At the r2SCAN+D3(BJ) level, wurtzite CdSe shows an electron effective mass of 0.10 m_e. In the lab, it shows an electron mass of 0.13 m_e (mean value). According to DFT-PBE, GeSiTi (space group #15) ([100] axis strained uniaxially by +1%) has a volume of 15 Å³/atom. According to PBEsol+D3, Cu2Se (space group Pn-3m) (remark: doubtful) has a hole mass (harmonic mean over directions) of 0.638 m_e. As measured, Cu2Se (α, Fm-3m) has a hole mass of 0.5 m_e. According to DFT-PBEsol, delta-AuSn (+4.5% shear deformation between [0001] and [11-20]) has a mean distance to the nearest neighbour of 2.793 Å, a shortest distance from Au to its first shell of neighbours of 2.771 Å and a longest distance from Au to its first shell of neighbours of 2.910 Å. At the DFT-PBEsol level, Li7Mg (space group #187) shows a lowest optical phonon at the zone centre (negative if imaginary) of 97.09 cm⁻¹. According to DFT-PBE, InAlN2 (space group P3m1) (P3m1 order with 50% unlike pairs) has a lattice constant a of 3.336 Å, a lattice constant c of 11.00 Å, a density of 5.318 g/cm³ and a mean distance to the nearest neighbour of 1.967 Å. At the WC level, ordered Ti0.5Zr0.5C (space group #123) shows a density of states within about 0.2 eV of the Fermi level of 0.157 states/eV per atom and a mean Fermi velocity of 4.826 10⁵ m/s. At the DFT-PBEsol level, WO3 (space group P4/nmm) (+2.25% uniaxial strain along [001], other dimensions held) (remark: doubtful) shows an electron effective mass of 0.24 m_e. Experiment gives unstrained WO3 (P21/c) an electron mass of 0.9 m_e (298 K, approximate value). According to PET-OMat-S (machine-learned potential), CGeSiSn (space group #8) has a volume of 19 Å³/atom. According to SevenNet-0 (machine-learned potential), Nb2S5 (space group #139) has a bulk modulus of 68 GPa. According to GW (G0W0 from PBEsol), InAl3O6 (space group R3) has a calculated band gap of 5.6 eV. According to PET-OMat-S (machine-learned potential), OsCo (space group Pm-3m) has a volume of 13 Å³/atom. At the PET-MAD-S 1.6+D3(BJ) (machine-learned potential) level, SSe3SnZr (space group #156) shows a volume of 25 Å³/atom. At the revPBE level, Sn (space group #59) shows a calculated band gap of 0.0 eV. In experiments on Sn (α), the band gap is 0.0 eV (0 K, direct). According to GW (G0W0 from LDA), NaCl-type IK has a calculated smallest direct gap of 6.042 eV. In experiments on it, the band gap is 6.0 eV (rocksalt). At the MACE-MPA-0 (machine-learned potential) level, an atomically thin sheet of Br2N2NbSc shows a formation energy of -1.4 eV/atom. At the GW (G0W0 from PBE) level, BiNaS2 (space group #166) (at 3 GPa) shows a calculated smallest direct gap of 2.207 eV. In the lab, BiNaS2 (alloy, Fm-3m) shows a band gap of 1.4 eV (nanostructure, optical absorption). According to HSE06@PBE, an atomically thin sheet of BiInSe3 (-0.8% in-plane biaxial strain) has a calculated band gap of 1.8 eV. According to DFT-r2SCAN, Al3La2O9Sc (space group #164) has a density of 5.830 g/cm³, a mean distance to the nearest neighbour of 2.010 Å, a lattice constant a of 5.285 Å, a lattice constant c of 6.449 Å and a mean distance from the Sc site to its 12 nearest neighbours of 2.611 Å. At the DFT-PBE level, ordered CeSn0.5Si0.5O4 (space group #119) (under biaxial strain of +2% in the (110) plane) shows a strain normal to the (110) plane of -2.716 %. At the DFT (LDA) level, ordered Sn0.5Si0.5O2 (space group #65) shows a lattice constant a of 6.231 Å, a lattice constant b of 6.385 Å, a lattice constant c of 2.941 Å, a density of 5.984 g/cm³ and a mean distance to the nearest neighbour of 1.827 Å. According to r2SCAN+D3(BJ), AsBrMg2 (space group #160) (remark: doubtful) has a hole mass (harmonic mean over directions) of 0.366 m_e. According to DFT-PBEsol, Co2Fe4NiPt (space group #38) ([100] axis strained uniaxially by -2.4%) has a density of states within about 0.2 eV of the Fermi level of 0.801 states/eV per atom, a spin polarisation near the Fermi level of -57.13 %, a largest spin moment on one atom of 2.688 μB, an energy relative to the unstrained cell of 4.496 meV/atom and a uniaxial stress, positive in tension of -5.122 GPa. According to DFT-PBEsol, FeGa (space group #221) (cell parameters taken from RuGa) has a mean distance to the nearest neighbour of 2.590 Å and a mean distance from the Fe site to its 8 nearest neighbours of 2.590 Å. At the DFT-PBE level, TiPt2CoSi4 (space group Pm) (-0.75% uniaxial strain along [010]) shows a density of states within about 0.2 eV of the Fermi level of 0.409 states/eV per atom, an energy relative to the unstrained cell of 0.418 meV/atom and a uniaxial stress, positive in tension of -0.889 GPa. According to MACE-MPA-0+D3(BJ) (machine-learned potential), 1T-HfSe2 (+3.6% shear deformation between [11-20] and [0001]) has an energy relative to the unstrained cell of 1.300 meV/atom and a shear stress of 0.487 GPa. At the DFT-PBEsol level, ordered Na0.5Li0.5S (space group #194) shows a lowest optical phonon at the zone centre (negative if imaginary) of 24.07 cm⁻¹. At the rigid-ion Morse (force field) level, cubic BaO3Ti (space group #221) ([110] axis strained uniaxially by -2.4%) (remark: without LO-TO splitting) shows a highest zone-center phonon of 672 cm-1. In experiments on unstrained BaO3Ti (tetragonal perovskite, P4mm), the highest zone-centre phonon is 520 cm⁻¹ (powder, 300 K, Raman spectroscopy). According to PBE+SOC, an atomically thin sheet of IIn has a calculated band gap of 2.1 eV. At the vdW-DF2 level, CPtSiSn (space group #156) (cell parameters taken from GeSiCSn) shows a calculated band gap of 0.0 eV. According to MACE-MPA-0 (machine-learned potential), Nb4SiV (space group #124) (remark: without LO-TO splitting) has a highest zone-center phonon of 313 cm-1. At the r2SCAN+rVV10 level, GeHfO4 (space group #115) (remark: doubtful: it includes the strain energy of another functional's geometry) shows a formation energy of -2.7 eV/atom.